Calculated properties

r2SCAN gives the neutral zirconium self-interstitial (Zr_i) in RuZr2C in P63/mmc (32 atoms per supercell, pure elements as reference) (remark: doubtful: the cell's symmetry or starting geometry may have kept it from a lower structure) an E_f of 3.00 eV.

PW91 gives a two-dimensional structure of PtSnS4 in P2/m (2 layers thick) a calculated bandgap of 1.29 eV.

PBEsol gives PdPtTe4 in P21/c an atomic volume of 23.8 Å3/atom.

r2SCAN gives V substituting for Ta (site 1 of 2) in TaNbC2 in P-6m2 (1 in 9) an electronic DOS in a window of about ±0.4 eV centered on the Fermi energy of 0.426 states/eV per atom.

PBEsol predicts that the PdPtSe2S2(001) surface in P21/c (8.4 Å thick film) has a mean NN distance of 2.278 angstrom, a slab thickness between the outermost nuclei of 6.793 angstrom and a minimum interatomic distance of 2.064 angstrom.

PBE gives the Al5GaN6(10-10) surface in P31m (9.4 Å thick film) an electron affinity χ of 3.08 eV.

PET-MAD-S 1.6 (machine-learned potential) predicts that Ti3WCu4 in I4mm has an atomic volume of 14.0 Å3/atom.

PBEsol predicts that Ga substituting for Cd in CdZn3S3Se in R3m (1 in 4) has a calculated largest E_g near the Fermi energy of 1.313 eV and a calculated occupied-unoccupied gap of 0.000 eV.

PET-OMAD-S (machine-learned potential) gives In5As3Sb2 in I-4m2 an atomic volume of 30.7 Å3/atom.

PBEsol predicts that Zn6Te4SSe in P-4m2 has an effective mass of electrons of 0.09 m₀.

WC gives the (110) surface of Ba2YNbO6 in Fm-3m (8.9 Å film) an ionization potential of 5.09 eV.

PBEsol predicts that germanium incorporated on the indium sublattice (Ge_In) in AuIn2Sb3 in Cm (1 in every 10 substituted) has an electronic DOS in a window of about ±0.4 eV centered on the Fermi energy of 0.458 states/eV per atom.

HSE06@PBE gives a two-dimensional structure of In2SeS in Cm (1L) a calculated bandgap of 2.52 eV.

PBE gives gamma-TiCu in P4/nmm a formation energy of -0.14 eV per atom. Experiment gives it a formation enthalpy of -19.2 kJ/mol, or -0.0995 eV/atom (powder, high-temperature calorimetry).

PET-OMat-S (machine-learned potential) predicts that a neutral vacancy on the molybdenum sublattice (V_Mo) in AlPtMo6 in Pm-3 (32 atoms per supercell, pure elements as reference) has an E_f of 3.01 eV.

PBEsol gives the neutral oxygen self-interstitial (O_i) in ZrHfO4 in Cmmm (24 atoms per supercell) a largest host-atom relaxation distance of 0.711 angstrom.